DFT results

We ran PBE+D3(BJ) on MgAl2S2Se2 (R-3m) and found that its elastic modulus C13 is 13.58 GPa, its elastic modulus C33 is 52.71 GPa, its elastic modulus C44 is 11.71 GPa and its isotropic Poisson ratio (VRH) is 0.272.

We ran PBE on TiAl (P-6m2, No. 187) and found that its elastic modulus C13 is 67.94 GPa, its elastic modulus C33 is 221.4 GPa and its elastic modulus C44 is 71.83 GPa.

When GeZnTe2 (R-3m, No. 166) is calculated with LDA, the elastic modulus C13 is 46.59 GPa, the elastic modulus C33 is 95.85 GPa and the elastic modulus C44 is 33.57 GPa.

We ran PBEsol on MgB2HfO6 (R-3, No. 148) and found that its elastic modulus C13 is 84.38 GPa, its elastic modulus C33 is 193.9 GPa, its elastic modulus C44 is 69.20 GPa, its isotropic Poisson ratio (VRH) is 0.266, its polycrystalline longitudinal elastic wave velocity v_l is 6.860 km s⁻¹ and its transverse sound velocity v_t of the polycrystalline aggregate is 3.873 km s⁻¹.

When NbTiN2 (P4/mmm, No. 123) (same cell size and shape as HfTiN2) is calculated with PBEsol, the elastic modulus C13 is 111.8 GPa, the elastic modulus C33 is 548.8 GPa, the elastic modulus C44 is 123.2 GPa, the isotropic Poisson ratio (VRH) is 0.252, the polycrystalline longitudinal elastic wave velocity v_l is 8.280 km s⁻¹ and the transverse sound velocity v_t of the polycrystalline aggregate is 4.770 km s⁻¹.

We ran PBEsol on TaSi2 (I4/mmm, No. 139) and found that its elastic modulus C13 is 107.9 GPa, its elastic modulus C33 is 432.2 GPa, its elastic modulus C44 is 195.9 GPa, its isotropic Poisson ratio (VRH) is 0.192, its polycrystalline longitudinal elastic wave velocity v_l is 6.539 km s⁻¹ and its transverse sound velocity v_t of the polycrystalline aggregate is 4.037 km s⁻¹. In the lab, TaSi2 (P6422) shows a Poisson's ratio of 0.19 (295 K, resonant ultrasound spectroscopy).

When hcp Al is calculated with r2SCAN, the elastic modulus C13 is 59.23 GPa, the elastic modulus C33 is 143.5 GPa, the elastic modulus C44 is 20.41 GPa, the isotropic Poisson ratio (VRH) is 0.346, the polycrystalline longitudinal elastic wave velocity v_l is 6.795 km s⁻¹ and the transverse sound velocity v_t of the polycrystalline aggregate is 3.295 km s⁻¹. Experimentally, Al (Fm-3m) has a Poisson's ratio of 0.33 (>99.5% pure), a longitudinal speed of sound of 6300 m/s (293 K) and a transverse speed of sound of 3040 m/s, or 3.04 km/s (298 K, rolled).

When SnSi4C5 (P3m1, No. 156) is calculated with PBEsol, the elastic modulus C13 is 61.82 GPa, the elastic modulus C33 is 487.7 GPa and the elastic modulus C44 is 123.3 GPa.

We ran revPBE on MgCdZnO3 (P3m1) and found that its elastic modulus C13 is 76.06 GPa, its elastic modulus C33 is 204.0 GPa and its elastic modulus C44 is 22.84 GPa.

We ran PBE+D3(BJ) on Sn3S4Se2 (P-3m1, No. 164) and found that its elastic modulus C13 is 14.64 GPa, its elastic modulus C33 is 29.87 GPa, its elastic modulus C44 is 11.07 GPa and its isotropic Poisson ratio (VRH) is 0.241.

We ran PBE on Ti3Si3N8 (P-6, No. 174) and found that its elastic modulus C13 is 109.7 GPa, its elastic modulus C33 is 358.6 GPa, its elastic modulus C44 is 51.25 GPa, its isotropic Poisson ratio (VRH) is 0.354, its polycrystalline longitudinal elastic wave velocity v_l is 8.862 km s⁻¹ and its transverse sound velocity v_t of the polycrystalline aggregate is 4.213 km s⁻¹.

When Lu2ScAlO6 (P4/mmm, No. 123) is calculated with PBEsol, the elastic modulus C13 is 88.94 GPa, the elastic modulus C33 is 397.9 GPa, the elastic modulus C44 is 82.81 GPa, the isotropic Poisson ratio (VRH) is 0.264, the polycrystalline longitudinal elastic wave velocity v_l is 6.595 km s⁻¹ and the transverse sound velocity v_t of the polycrystalline aggregate is 3.733 km s⁻¹.